DFT results

tetragonal InHF2 (space group P4/mmm, #123), (001) in-plane biaxial strain of -0.8%; PBEsol; theoretical min. direct gap: 2.235 eV
monoclinic Na4GeO3 (space group Cc, #9), same cell size and shape as Na4SnO3; PBEsol0; theoretical min. direct gap: 3.486 eV
w-boron nitride; HSE06+D4; theoretical min. direct gap: 9.878 eV [measured: BN (hexagonal layered, P63/mmc): smallest direct gap = 6.36 eV (film, 300 K, photocurrent excitation spectroscopy)]
buetschliite (K2CaC2O6), (10-10) in-plane biaxial strain of -2%; LDA; theoretical min. direct gap: 4.313 eV
rhombohedral In2Al3P4As (space group R3m, #160); B3LYP; theoretical min. direct gap: 2.774 eV
cubic perovskite CsHgF3, (001) in-plane biaxial strain of +1%; r2SCAN+SOC; theoretical min. direct gap: 2.954 eV
tetragonal PbSn2O3 (space group P4/nmm, #129), ε_[001] = +1.5%, uniaxial; rev-vdW-DF2; theoretical min. direct gap: 1.405 eV
orthorhombic Mg2CdO3 (space group Immm, #71), (001) in-plane biaxial strain of +3%; PBEsol; theoretical min. direct gap: 2.220 eV
tetragonal CdAlGaS4 (space group I-4, #82), (110) in-plane biaxial strain of -1%; rev-vdW-DF2; theoretical min. direct gap: 2.252 eV
monoclinic Ge5Si3 (space group Cm, #8), under biaxial strain of +3% in the (001) plane, other dimensions fixed; LDA (remark: doubtful: the gap is so narrow that the bands may be crossed or inverted); theoretical min. direct gap: 0.052 eV
AlB3N4 (space group Pm), -1% uniaxial strain along [100]; HSE06@PBE; theoretical min. direct gap: 4.976 eV
Cs2CuAlCl6 (space group Fm-3m), on the lattice of Cs2CuAlBr6; r2SCAN; theoretical min. direct gap: 1.173 eV
monoclinic Cu2InScO4 (space group P2/m, #10), same cell size and shape as Cu2InAlO4; PBE0; theoretical min. direct gap: 4.001 eV
monoclinic HfZrSnGeO8 (space group Pm, #6); GW (G0W0 from PBEsol); theoretical min. direct gap: 3.810 eV
WN2 (space group P63/mmc); GW (G0W0 from PBEsol); theoretical min. direct gap: 2.162 eV
GeSiO4 (space group P21), -0.75% biaxial strain in the (001) plane; HSE06@PBE; theoretical min. direct gap: 5.928 eV
SrHfC3N6 (space group R3), +1.5% shear strain between [0001] and [1-100]; PBE0@PBE; theoretical min. direct gap: 5.784 eV
trigonal lanthanum lutetium oxide (space group P3m1, #156); GW (G0W0 from PBE) (remark: doubtful: the result may have an error that comes from the set-up or the analysis); theoretical min. direct gap: 4.908 eV [measured: LaLuO3 (Pnma): optical gap = 5.6 eV (at an unstated temperature, on a single crystal)]
rhombohedral Zn2SnSiO6 (space group R3, #146); GLLB-SC; theoretical min. direct gap: 4.223 eV
InSb3Se4Te2, two-dimensional structure; PBEsol; theoretical min. direct gap: 0.905 eV
fluorite ruthenium dioxide; r2SCAN; theoretical min. direct gap: 1.380 eV
hexagonal WMoTe4 (space group P-6m2, #187), uniaxial strain ∥ [1-100]: +1.6%, transverse dimensions constant; PBE0@PBE; theoretical min. direct gap: 1.946 eV
TiWO5 (space group Pmc21), +0.75% shear strain between [001] and [010]; PBE (remark: doubtful: the cell may not be fully relaxed); theoretical min. direct gap: 0.871 eV
β-quartz germanium dioxide; HSE03; theoretical min. direct gap: 4.966 eV [measured: GeO2 (rutile, P42/mnm): optical gap = 5.35 eV (direct-allowed transition)]